Calculated properties

At the DFT-LDA level, Al–Sc co-doped polar o-phase Hf0.5Zr0.5O2 (Pca2_1) with Al on 3.12% and Sc on 3.12% of cation sites, compensated by vacancies on 1.56% of O sites (stress-free, Hf15Zr15AlScO63 SQS supercell, one configuration) (remark: not checked against measurements) shows an a-axis lattice parameter of 5.189 Å, a b of 4.994 Å and a c-axis lattice parameter of 5.021 Å.
At the GGA-PBEsol level, layered perovskite Sr4Ti3O10 (Ruddlesden-Popper type) with Ca occupying 4 of the Sr sites in every 2 formula units (lowest arrangement found, stress-free, space group Aea2, the ideal Ruddlesden-Popper cell's axes a ≤ b) (remark: not checked against measurements; the Ruddlesden-Popper cell can't hold tilts that may lower it) shows a cell length a of 3.884 Å, a lattice constant b of 3.884 Å, a c-axis lattice constant of 27.016 Å, a V per formula unit of 203.75 Å³, an average cation–anion–cation bond angle between linked octahedra of 167.1 deg and a largest cell-angle deviation Δθ_max from 90° of 0.3 deg.
According to GGA-PBEsol, oxygen-deficient Al-doped rutile TiO2 (2 Ti-site Al and 1 O vacancy in 16 f.u.) (lowest-energy config. found, fully strained (100) epi film on RuO2, SG P1, ideal rutile a, b, c axes) (remark: not checked against measurements; the rutile cell can't hold a distortion that may lower it) has a cell length a of 4.523 Å, a lattice constant b of 4.466 Å, a c-axis lattice constant of 3.094 Å, a V per formula unit of 31.24 Å³ and a largest cell-angle deviation Δθ_max from 90° of 1.0 deg.
According to r²SCAN, LaNiPO (P4/nmm) has an a-axis length of 4.012 Å and a c-axis lattice parameter of 8.232 Å. Experimentally, it has a = 4.046, c = 8.1 Å (296 K, diffraction).
At the DFT-LDA level, zinc blende AlN with Y on 8.33% of the cation sites (stress-free, one quasi-random Al44Y4N48 cell) (remark: not checked against measurements) shows an a-axis lattice parameter of 4.411 Å.
At the r2SCAN+rVV10 level, wurtzite GaN with Yb on 25% of the cation sites (stress-free, one quasi-random Ga36Yb12N48 cell) (remark: not checked against measurements) shows an a-axis lattice parameter of 3.321 Å and a c-axis lattice parameter of 5.246 Å.
According to DFT-LDA, polar orthorhombic (Pca21) HfO2 ((111) film at -3% biaxial strain) (remark: not checked against measurements) has an a-axis lattice parameter of 5.114 Å, a b of 4.925 Å and a c-axis lattice parameter of 4.950 Å.
At the RPBE level, B33 ZrNi (Cmcm) (axes a < c < b) (remark: the lattice has imaginary phonons at 295 K in one or more functionals) shows an a-axis length of 3.324 Å, a lattice constant b of 10.067 Å and a c-axis lattice parameter of 4.110 Å. When it is measured, a = 3.268, b = 9.937, c = 4.101 Å (diffraction, on the paper's own axes).
According to DFT-LDA, wurtzite GaN doped with 8.33% Sc on the cation sites (film orientation (0001), 0% biaxial strain, Ga44Sc4N48 simulation cell, one quasi-random structure) (remark: not checked against measurements) has an a-axis lattice parameter of 3.180 Å and a c-axis lattice parameter of 5.151 Å.
At the GGA-PBEsol level, Ni2NbAl (Fm-3m) (remark: the lattice has imaginary phonons at 295 K in one or more functionals) shows an a-axis length of 5.9265 Å. In the lab, Ni2NbAl (Fm-3m) shows a = 5.97 Å.
At the r²SCAN level, sphalerite-type GaN with In occupying 33.3% of the cation sublattice (stress-free, Ga32In16N48 SQS supercell, one configuration) (remark: not checked against measurements) shows an a-axis lattice parameter of 4.662 Å.
At the r²SCAN level, wurtzite AlN with In on 4.17% of the cation sites (stress-free, one quasi-random Al46In2N48 cell) (remark: not checked against measurements) shows an a-axis lattice parameter of 3.124 Å and a c-axis lattice parameter of 5.013 Å.
At the r2SCAN+rVV10 level, Al:HfO2 (polar Pca2_1, 12.5% cation substitution, adjacent cation planes ⊥ a filled in sequence, compensating vacancies on 3.12% of O sites) (fully relaxed Hf28Al4O62 supercell) (remark: not checked against measurements) shows an a-axis lattice parameter of 5.236 Å, a b of 4.985 Å and a c-axis lattice parameter of 5.039 Å.
According to GGA-PBEsol, Al0.75Sc0.25N with 16.7% cation-site Y doping in the layered-hexagonal (h-BN-type) phase, layers held planar (stress-free, Al28Sc12Y8N48 SQS supercell, one configuration) (remark: not checked against measurements) has an a-axis lattice parameter of 3.513 Å and a c-axis lattice parameter of 4.417 Å.
At the DFT-LDA level, wz-AlN:Sr,Sn with 12.5% Sr and 12.5% Sn as percentages of all cation sites (stress-free, Al36Sr6Sn6N48 SQS supercell, one configuration) (remark: not checked against measurements) shows an a-axis lattice parameter of 3.237 Å and a c-axis lattice parameter of 5.172 Å.
At the r2SCAN+rVV10 level, Mg/O co-substituted zinc-blende AlN with cation-site Mg and anion-site O fractions of 8.33% and 8.33% respectively (stress-free, Al44Mg4N44O4 SQS supercell, one configuration) (remark: not checked against measurements) shows an a-axis lattice parameter of 4.382 Å.
At the GGA-PBEsol level, wz-GaN:Zn,Hf with 16.7% Zn and 16.7% Hf as percentages of all cation sites (film orientation (0001), +2% biaxial strain, Ga32Zn8Hf8N48 simulation cell, one quasi-random structure) (remark: not checked against measurements) shows an a-axis lattice parameter of 3.326 Å and a c-axis lattice parameter of 5.128 Å.
At the r²SCAN level, polarite (Pd2PbBi) (c > a > b) shows an a-axis length of 8.770 Å, a lattice constant b of 7.268 Å and a c-axis lattice parameter of 10.634 Å.
According to GGA-PBEsol, rutile TiO2 with 1 Bi for Ti and 1 interstitial H in 8 formula units (lowest arrangement found, stress-free, space group P1, the ideal rutile cell's axes a ≤ b) (remark: not checked against measurements) has a cell length a of 4.718 Å, a lattice constant b of 4.856 Å, a c-axis lattice constant of 3.023 Å, a V per formula unit of 34.50 Å³ and a largest cell-angle deviation Δθ_max from 90° of 4.9 deg.
According to r2SCAN+rVV10, GaN with 16.7% cation-site B doping in the layered-hexagonal (h-BN-type) phase, layers held planar (wz (0001) in-plane lattice, ε_∥ = +2%, 1 SQS, Ga40B8N48) (remark: not checked against measurements) has an a-axis lattice parameter of 3.132 Å and a c-axis lattice parameter of 5.115 Å.
At the r²SCAN level, LaAu2Si2 (I4/mmm) shows an a-axis length of 4.378 Å and a c-axis lattice parameter of 10.223 Å. Experimentally, it has a = 4.337, c = 10.18 Å (ThCr2Si2 type, X-ray powder diffraction).
According to GGA-PBEsol, perovskite-phase PbZrO3 (stress-free R3c crystal, a ≤ b ≤ c along the pseudocubic cell edges) has a cell length a of 4.143 Å, a lattice constant b of 4.144 Å, a c-axis lattice constant of 4.144 Å and a V per formula unit of 71.15 Å³.
According to r2SCAN+rVV10, layered hexagonal (held flat) AlN with Mg on 8.33% of the cation sites and Ti on 8.33% of the cation sites (clamped to the wurtzite phase's (0001) plane at -3% biaxial strain, one quasi-random Al40Mg4Ti4N48 cell) (remark: not checked against measurements) has an a-axis lattice parameter of 3.053 Å and a c-axis lattice parameter of 4.588 Å.
According to r²SCAN, TaRhSi (Pnma) (c > a > b) has an a-axis length of 6.378 Å, a lattice constant b of 3.738 Å and a c-axis lattice parameter of 7.293 Å. In the lab, TaRhSi (Pnma) shows a = 6.366, b = 3.747, c = 7.298 Å (diffraction, on the paper's own axes).